Calculated properties

Calculations on Sc₂SnTe [R3̄m] (temperature: 300) with self-consistent phonons (a learned potential corrected by r²SCAN+rVV10, on DFT's structure as the potential relaxed it when warm) yield a lowest static frequency in the superlattice at 300 K by SCPH in a potential corrected to r2SCAN of 48 cm⁻¹, a static frequency of the softest mode that doubles the cell at 300 K by SCPH in a potential corrected to r2SCAN of 65 cm⁻¹, a static frequency of the lowest optical mode at Γ at 300 K by SCPH in a potential corrected to r2SCAN of 108 cm⁻¹, an anharmonicity σ, with zero-point motion, at 300 K by SCPH in a potential corrected to r2SCAN of 0.20, a volume at 300 K by SCPH in a potential corrected to r2SCAN of 25.73 Å³ per atom and a vibrational free energy at 300 K by SCPH in a potential corrected to r2SCAN of -31.4 meV per atom.
With r²SCAN+rVV10, we obtain for TlSe-type InGaTe2 [I4/mcm] a shear modulus of 17 GPa and a Young's modulus of 41 GPa.
With DFT-HSE06, we obtain for MoTeSe [Pbca] a net magnetic moment of 0.00 μB/atom.
With r²SCAN+rVV10, we obtain for GaGe₂AsTe₆ [R3] (temperature: 300) a lattice thermal conductivity in its best direction at 300 K by the Boltzmann equation in r2SCAN of 1.64 W/(m K), a mean lattice thermal conductivity with one isotope of each element at 300 K by the Boltzmann equation in r2SCAN of 1.32 W/(m K), a share of the heat-carrying phonons' scattering that is by four-phonon collisions at 300 K by the Boltzmann equation in r2SCAN of 5.0 %, a free path beyond which half of the heat is carried at 300 K by the Boltzmann equation in r2SCAN of 42.3 nm, a lattice thermal conductivity along a at 300 K by the Boltzmann equation in r2SCAN of 1.64 W/(m K) and a lattice thermal conductivity along b at 300 K by the Boltzmann equation in r2SCAN of 1.64 W/(m K).
With Eliashberg theory (on r²SCAN's linear response, with PBEsol's spin-orbit correction), we obtain for Cu₃TeS₂ [Imm2] (spin-orbit: if heavy) a coherence length without defects in r2SCAN, with any correction for spin-orbit coupling of 157 nm, a spread of the superconducting gap over the Fermi surface in r2SCAN, with any correction for spin-orbit coupling of 29 % and a product of λ and the phonons' mean square energy in r2SCAN, with any correction for spin-orbit coupling of 197 meV².
With DFT-HSE06, we obtain for wurtzite BeO [P63mc] a calculated band gap of 9.58 eV. Measurements on it find a band gap of 10.59 eV (ground-state structure, not zinc-blende; at Γ).
Calculations on KTlTa₂O₆ [Fm3̄m] with DFT-HSE06 yield a calculated least direct gap of 1.80 eV.
Calculations on ScZr₄Ru₃ [P4/mmm] with DFT-PBEsol yield a lowest optical vibration at Γ of 59 cm⁻¹, a highest vibration at Γ, without the longitudinal shift of 252 cm⁻¹ and a frequency of Sc in step with its own copies of 169 cm⁻¹.
Calculations on SrPd2Zn2 [I4/mmm] with DFT-r2SCAN yield a formation energy of -0.56 eV/atom.
Calculations on NaAlO2 [Pbca] with r²SCAN, of the electrons alone, at long wavelengths yield a birefringence of 0.001 and a refractive index of 1.590. Measurements on NaAlO2 (Pna21) find a refractive index of 1.566 (at 589 nm).
With DFT-r2SCAN, we obtain for Cr9C7N2 [P-6m2] (spin-orbit: if heavy) a phonon-limited resistivity at 300 K along the best direction in r2SCAN, with any correction for spin-orbit coupling of 6.52 μΩ cm, a ratio of the highest to the lowest resistivity by direction in r2SCAN, with any correction for spin-orbit coupling of 1.47, a phonon-limited resistivity at 77 K by Ziman's formula in r2SCAN, with any correction for spin-orbit coupling of 0.16 μΩ cm, a rise of the phonon-limited resistivity with temperature at 300 K in r2SCAN, with any correction for spin-orbit coupling of 0.565 % per K, a Drude lifetime of the electrons at 300 K in r2SCAN, with any correction for spin-orbit coupling of 54.9 fs and a plasma energy in r2SCAN, with any correction for spin-orbit coupling of 3.28 eV.
Calculations on Al2BiSb2 [Pmn21] with DFT-r2SCAN yield a net magnetic moment of 0.00 μB/atom.
With DFT-r2SCAN, we obtain for Ca3Ta2O8 [I41/a] a bulk modulus of 130 GPa.
Calculations on Na₂CdBr₄ [Cmmm] with r²SCAN+rVV10 yield a formation energy of -1.47 eV/atom.
With DFT-HSE06, we obtain for K₂PdC₂ [P3̄m1] a calculated least direct gap of 2.29 eV. Experimentally, K2PdC2 (P-3m1) has a smallest direct gap of 2.55 eV (powder, diffuse reflectance).
Calculations on Ta₆C₃N [R3] with DFT-r2SCAN yield a formation energy of -0.76 eV/atom.
With DFT-r2SCAN, we obtain for La₄Pt₃ [R3̄c] a net magnetic moment of 0.00 μB/atom.
With DFT-r2SCAN, we obtain for ThPdSn [F4̄3m] a shear modulus of 45 GPa and a Young's modulus of 117 GPa.
Calculations on Rb6BaPb8O12 [R3] (temperature: 300) with DFT-r2SCAN yield a lattice thermal conductivity along c at 300 K by the Boltzmann equation in r2SCAN of 0.78 W/(m K).
With DFT-r2SCAN, we obtain for the (31̄2̄1) facet of Al₂WN₄ [R3̄] a surface energy of 2.04 J/m2.
With r²SCAN+rVV10, we obtain for Be8SnTe10 [P2221] a volume of 24.5 Å³/atom.
Calculations on ordered Sn₀.₁₂₅Ge₀.₈₇₅Te [R3m] with Boltzmann equation in r²SCAN+rVV10 yield a ratio of the best direction's lattice thermal conductivity to the worst's at 300 K by the Boltzmann equation in r2SCAN of 1.48, a lattice thermal conductivity in its worst direction at 300 K by the Boltzmann equation in r2SCAN of 1.76 W/(m K), a mean width of the phonons, as a share of their frequency, at 300 K by the Boltzmann equation in r2SCAN of 1.81 % and a mean lattice thermal conductivity in r2SCAN with dispersion forces at 300 K of 2.33 W/(m K).
With DFT-PBEsol, we obtain for SrCuAl₃ [I4mm] a resistivity at 300 K of a square wire 8 nm wide of 24.3 μΩ cm.
With DFT-r2SCAN, we obtain for the (101̄4) facet of LuCu₆Ta₇O₂₂ [R3̄] (remark: perhaps lowered by a distortion) a surface energy of 1.23 J/m2.
With DFT-r2SCAN, we obtain for the (111) facet of Co₂CdIn₅ [Cccm] a surface energy of 0.72 J/m2.
Calculations on CsIn(TeO₃)Br₂ [P1̄] with DFT-HSE06 yield a calculated least direct gap of 4.53 eV, a calculated band gap with spin-orbit coupling of 4.28 eV, a density of 4.31 g/cm³ and an energy above competing phases of 44 meV/atom.
With DFT-r2SCAN, we obtain for Mg₂PbN [P6₃/mmc] a net magnetic moment of 0.00 μB/atom.
Calculations on Sn5TeS4 [Cmc21] (temperature: 600, bands: hse06, carriers: holes, doping: 19) with perturbation theory (r²SCAN) yield an electronic permittivity, as AMSET was given it of 13.1.
With DFT-r2SCAN, we obtain for Rb2TlCdGaSe4 [P212121] a density of 5.02 g/cm³, an energy above competing phases of 16 meV/atom and a cohesive energy of 2.95 eV/atom.
Calculations on the (0001) facet of MgHf₃N₄ [P6₃/mmc] with DFT-r2SCAN yield a surface energy of 2.10 J/m2.
With DFT-PBEsol, we obtain for MnCo₆Ni [Fm3̄m] a phonon-limited resistivity at 300 K along the best direction of 19.53 μΩ cm, a mean spin polarisation of a current that phonons alone scatter of 49 %, a size of the mean spin polarisation of a current that phonons alone scatter of 49 % and a largest spin polarisation along any direction of a current that phonons alone scatter of 49 %.
Calculations on BaV2O6 [Ccce] with r²SCAN+rVV10 yield a density of 4.25 g/cm³, an energy above competing phases of 54 meV/atom and a cohesive energy of 6.06 eV/atom.